ordered Cd0.5Mg0.5S0.75Te0.25 (#160) by optB88-vdW => calculated lowest direct bandgap 0.255 eV
CsInS2 (I4/mcm) by PET-OMAD-S (machine-learned potential) => G_Hill 12.69 GPa, polycrystalline Young's modulus (Hill) 31.97 GPa, elastic stiffness c11 39.94 GPa, elastic stiffness c12 7.49 GPa, elastic stiffness c13 5.59 GPa, elastic stiffness c33 95.63 GPa
GaAgRbF6 (#5) by PET-MAD-S 1.6 (machine-learned potential) => lowest zone-centre optic mode frequency (negative when imaginary) 42.62 1/cm
Al5CuRh4 (#187), in the Ag4CuAl5 lattice by HSE06 => calculated band gap 0.00 eV
TiNbAu (P4/nmm), +0.8% uniaxial strain along [100] by MACE-MPA-0 (machine-learned potential) => lowest zone-centre optic mode frequency (negative when imaginary) 76.76 1/cm
MoSTe (P-6m2) by HSE06+D3(BJ) (remark: without LO-TO splitting) => maximum zone-center phonon frequency (no LO-TO splitting) 471 1/cm
SnAuSb (#31), in the NiSnSb lattice by r2SCAN+rVV10 => near-Fermi-level density of states (DOS, window half-width ≈ 0.2 eV) 0.405 states/eV per atom
Ir3Nb (#221), +3% [111] uniaxial strain by PET-OMAD-S (machine-learned potential) (remark: without LO-TO splitting) => maximum zone-center phonon frequency (no LO-TO splitting) 175 1/cm
Ge2N2O (#36) by r²SCAN => unit cell dimension a 9.330 angstrom, b-axis lattice constant 5.775 angstrom, unit cell dimension c 5.124 angstrom, crystallographic density D_x 4.554 g/cc, average nearest-neighbour interatomic distance 1.784 angstrom, average nearest-neighbor distance around Ge (CN = 4) 1.811 angstrom [measured: a = 9.312, b = 5.755, c = 5.105 Å (diffraction, on the paper's own axes)]
HfSn2O4 (#135) by r²SCAN => calculated lowest direct bandgap 2.235 eV
ordered Cs0.5K0.5InO (#8), applied [001]–[010] shear of +2.4% by optB88-vdW => energy relative to the unstrained structure 0.843 meV/atom, stress in shear 0.426 GPa
Nb2TaP5 (#36) by PET-OMat-S (machine-learned potential) => lowest zone-centre optic mode frequency (negative when imaginary) 23.02 1/cm
PtCd2O4 (#55) by MACE-MPA-0 (machine-learned potential) => G_Hill 38.07 GPa, polycrystalline Young's modulus (Hill) 102.7 GPa, Poisson's ratio ν_H in the Hill approximation 0.348, polycrystalline P-wave velocity 4.288 km s⁻¹, v_t (polycrystal) 2.068 km s⁻¹, Debye temperature Θ_D from the average sound velocity 295.2 K
HgPbSe2 (P-4m2), +3% biaxial strain in the (110) plane, other dimensions held by mBEEF => calculated band gap 0.46 eV
ordered TaAl0.75Ga0.25B (#8) by MACE-MPA-0 (machine-learned potential) => G_Hill 111.3 GPa, polycrystalline Young's modulus (Hill) 284.5 GPa, highest zone-center phonon frequency of the computed cell 704.9 1/cm, mixing energy relative to TaAlB and TaGaB in the Cmcm structure 0.142 meV/atom, Poisson's ratio ν_H in the Hill approximation 0.278, polycrystalline P-wave velocity 5.994 km s⁻¹
CdCN2 (cadmium cyanamide) (#166), (0001) plane strained biaxially by -1% by r2SCAN+D3(BJ)-ATM (remark: without LO-TO splitting) => maximum zone-center phonon frequency (no LO-TO splitting) 2059 1/cm
CdCu2SiS3Se (#8) by AK13 => average high-frequency dielectric constant 6.328, orientationally averaged refractive index in the long-wavelength limit 2.516
LiYSrSe3 (#63) by PET-MAD-S 1.6 (machine-learned potential) => lowest zone-centre optic mode frequency (negative when imaginary) 45.15 1/cm
Ru2LaAsP (#107) by rev-vdW-DF2 => near-Fermi-level density of states (DOS, window half-width ≈ 0.2 eV) 0.512 states/eV per atom
wurtzite beryllium oxide (#186), (10-10) plane strained biaxially by +1% by LDA => mean atomic volume 6.8 Å³/atom [measured: unstrained BeO (P63mc): volume = 6.90 Å³/atom (diffraction)]
V3Si2 (#127) by HSE06 => ΔH_f -0.61 eV per atom
AgTi (#51), (010) plane strained biaxially by -1.2% by LDA+SOC => calculated band gap 0.00 eV
Al3CuLu2 (#8) by r²SCAN => crystallographic density D_x 7.197 g/cc, average nearest-neighbour interatomic distance 2.680 angstrom, unit cell dimension a 10.14 angstrom, b-axis lattice constant 4.387 angstrom, unit cell dimension c 6.871 angstrom, conventional unit-cell parameter β 131.7 degrees
TlRb2NaI6 (#148) by r²SCAN => calculated lowest direct bandgap 0.866 eV
CuIrTi (#63), pressurized to 2.5 GPa by r²SCAN => mean atomic volume 13.8 Å³/atom
Li3As (lithium arsenide) (#223), in the Li3P lattice by sX-LDA => calculated band gap 1.14 eV
La2CuGaAl6 (P4mm) by HISS => calculated band gap 0.00 eV
ordered Mg0.5Zn0.5Se0.5S0.5 (#1), (001) plane strained biaxially by -2.4% by PET-MAD-S 1.6 (machine-learned potential) => mean atomic volume 21.7 Å³/atom
WMo2 (P4/mmm) by rMS-RPBEl => mean atomic volume 15.7 Å³/atom
YMgTeSe (#8) by LDA => near-Fermi-level density of states (DOS, window half-width ≈ 0.4 eV) 0.504 states/eV per atom
HgBaO2 (#194) by HSE06 => calculated band gap 4.01 eV
MnTl12 (Im-3) by PBEsol+SOC => near-Fermi-level density of states (DOS, window half-width ≈ 0.4 eV) 0.541 states/eV per atom, largest local magnetic moment (spin contribution) 3.979 μ_B, maximum on-site orbital magnetic moment (absolute value) 0.021 μ_B